DFT results

We ran rev-vdW-DF2 on Ba2ZrTiO6 in P4/mmm (+2.4% axial strain along [110] at fixed cross-section) and found that its theoretical band gap is 1.70 eV. Experiment gives unstrained Ba2ZrTiO6 (alloy, Pm-3m) a band gap of 3.3 eV (diffuse reflectance).

When quartz (SiO2) in P3221 (-3% [1-100] uniaxial strain) is calculated with DFT-PBEsol, the theoretical band gap is 5.72 eV. Experiment gives SiO2 (P3221) an optical gap of 8.5 eV (the onset of absorption, not the exciton's peak, at 80 K, by optical absorption, on a single crystal).

We ran PBE0@PBE on GeZr2O6 in Immm and found that its theoretical band gap is 2.88 eV.

When Ti3SiO8 in C2/m (-2% biaxial strain in the (001) plane) is calculated with DFT-PBE, the theoretical band gap is 1.61 eV.

When PbTiO2S in P4mm (at 10 GPa) is calculated with DFT-PBE, the theoretical band gap is 0.49 eV.

We ran DFT-PBEsol on CdSn4S5 in I4/mmm ((001) plane strained biaxially by -0.75%) and found that its theoretical band gap is 0.00 eV.

When AlBNAs in P-6m2 is calculated with PBE0, the theoretical band gap is 1.63 eV.

When LiNbO3-type ZnGeO3 in R3c is calculated with GLLB-SC, the theoretical band gap is 2.92 eV.